DFT results

| Compound | Space group | System | Method | Remark | Result | experiment |
|---|---|---|---|---|---|---|
| VNbS4 | #187 | - | GGA-PBEsol | - | density of states within about 0.4 eV of the Fermi level 0.597 states/eV per atom; spin polarisation near the Fermi level -11.16 %; largest spin moment on one atom 0.663 μB | - |
| Mn3Ni3AsP2 | #174 | - | GGA-PBEsol | - | density of states within about 0.4 eV of the Fermi level 0.661 states/eV per atom; spin polarisation near the Fermi level -47.84 %; largest spin moment on one atom 2.331 μB | - |
| Bi2Sb4Te9 | C2/m | sheet, 2 layers | r2SCAN+D4 | - | electron affinity 4.23 eV | - |
| brucite-type H2ZnO2 | - | - | HSE06@PBE | - | computed smallest direct gap 4.906 eV | - |
| Mg4CdS5 | #119 | (100) surface, 4.0 Å thin film | GGA-PBEsol | - | surface energy 0.51 J/m2 | - |
| Ca6Ag6SbAsP4 | #174 | - | DFT-LDA | - | energy of mixing from Ca3Ag3AsP2 and Ca3Ag3SbP2 in the P-62m structure 4.024 meV/atom | - |
| LiGaS2 | #122 | (110) surface, 4.0 Å thin film | optB88-vdW | - | computed smallest direct gap 3.233 eV | LiGaS2 (Pna21): optical gap 4.02 eV (at 80 K, from a Tauc plot of absorption, on a single crystal) |
| hcp Al | P63/mmc | (10-10) surface, 12.3 Å film | r²SCAN | - | work function 4.07 eV | Al (fcc, Fm-3m): work function 4.3 eV |
| Co4Cu5Si3 | #215 | - | GGA-PBE | - | density of states within about 0.4 eV of the Fermi level 0.796 states/eV per atom; energy of mixing from CoSi2 and CoCu2 in the Fm-3m structure -73.45 meV/atom | - |
| BaSr2Ti3O9 | #164 | neutral Sr-site vacancy, vs. pure elements, 30 atoms/cell | r²SCAN | - | defect formation energy 9.78 eV | - |
| WMo2S6 | #8 | - | PBE+D3(BJ) | - | lattice constant a 12.14 Å; lattice constant b 3.154 Å; lattice constant c 9.437 Å | - |
| FeNi2 | #10 | (001) surface, 12.1 Å thin film | GGA-PBEsol | - | density of states within about 0.2 eV of the Fermi level 1.012 states/eV per atom; spin polarisation near the Fermi level -67.15 %; largest spin moment on one atom 2.836 μB | - |
| NbSiAs | #129 | (100) surface, 8.7 Å thin film | GGA-PBE | - | work function 4.52 eV | - |
| Ag6AlBi | #25 | Si at the Al position, 1-in-4 replacement | GGA-PBEsol | doubtful: it includes the strain energy of another functional's geometry | substitution energy 0.90 eV | - |
| Al4P3Sb | #8 | neutral P on the Al site (site 4 of 4), vs. pure elements, 32 atoms/cell | GGA-PBEsol | - | defect formation energy 2.81 eV | - |
| YNbO4 | #13 | (001) surface, 5.3 Å thin film | GGA-PBEsol | - | computed band gap 4.10 eV | bulk YNbO4 (C2/c): band gap 4.4 eV (transmittance) |